Calculated properties

As measured, CuBS2 (I-42d) has an optical gap of 3.61 eV (at an unstated temperature, by diffuse reflectance, on a powder). According to HSE06, As substituting for B in CuBS2 [I-42d] (1 in 10) has a computed largest E_g near the Fermi energy of 1.762 eV and a computed HOMO-LUMO energy gap ΔE_HL of 1.762 eV. At the LDA level, a neutral aluminum vacancy in cubic AlTl2NaF6 [Fm-3m] (40-atom cell, from the pure elements) (remark: doubtful: it includes the strain energy of another functional's geometry) shows an energy of formation of 12.9 eV. At the BEEF-vdW level, a (1 1 0) slab of tetragonal AgNiPt4 [P4/mmm] (3.9 Å film) shows a computed band gap of 0.0 eV. According to SevenNet-0 (machine-learned potential), orthorhombic Zr4CN2O [Cmmm] has an E_f of -1.7 eV/atom. At the WC level, a neutral bromine vacancy in orthorhombic PtCs2Cl2Br2 [Pmm2] (28-atom cell) shows a computed HOMO-LUMO energy gap ΔE_HL of 0.879 eV. At the MACE-MPA-0 (machine-learned potential) level, tetragonal La2O [P4/mmm] shows an average volume per atom of 23 Å³ per atom. According to HSE06, AgCuGa2TeSe3 [P1] has a compression modulus of 56 GPa. At the r²SCAN level, Ag substituting for Ir in Ti3Ir2Si3 [Cmcm] (1 in 12) shows a density of states N(E) averaged over approximately E_F ± 0.4 eV of 0.604 states/eV per atom. According to HSE06, a (1 1 0) slab of monoclinic Ga2Cs2As2O [C2/m] (7.6 Å film) has an E_surf of 0.3 J m⁻². At the vdW-DF2 level, monoclinic Al3Ga3ScN7 [Cm] shows a computed largest E_g near the Fermi energy of 2.874 eV and a computed HOMO-LUMO energy gap ΔE_HL of 2.874 eV. At the PBEsol level, trigonal Sn2CuAuPd [P3m1] (remark: without LO-TO splitting) shows a maximum zone-center phonon frequency (no LO-TO splitting) of 197 1/cm. At the r2SCAN+rVV10 level, a nanosheet of monoclinic GeSSe [P21/c] (2 layers) shows an electron affinity (EA) of 3.9 eV. According to HISS, tetragonal In6ZnBa [P4/mmm] has a density of states N(E) averaged over approximately E_F ± 0.4 eV of 0.255 states/eV per atom. According to N12, monoclinic GaIn5As2Sb4 [Cm] has an average volume per atom of 31 Å³ per atom. According to PET-MAD-S 1.6 (machine-learned potential), orthorhombic HgCd4S5 [Imm2] has a polycrystalline shear modulus in the Voigt-Reuss-Hill approximation of 13.73 GPa, a Hill-averaged Young's modulus of 38.23 GPa, a ν_VRH of 0.392, a polycrystalline longitudinal sound velocity of 3.835 km/s, a transverse wave speed c_T in a polycrystalline solid of 1.614 km/s and an elastic-constant Debye temperature T_D of 184.5 K. According to HSEsol, stannite CoCu2GeS4 (remark: not the ground state) has a computed largest E_g near the Fermi energy of 1.278 eV, a computed HOMO-LUMO energy gap ΔE_HL of 1.278 eV and a largest single-site spin moment (m_max) of 2.503 μB.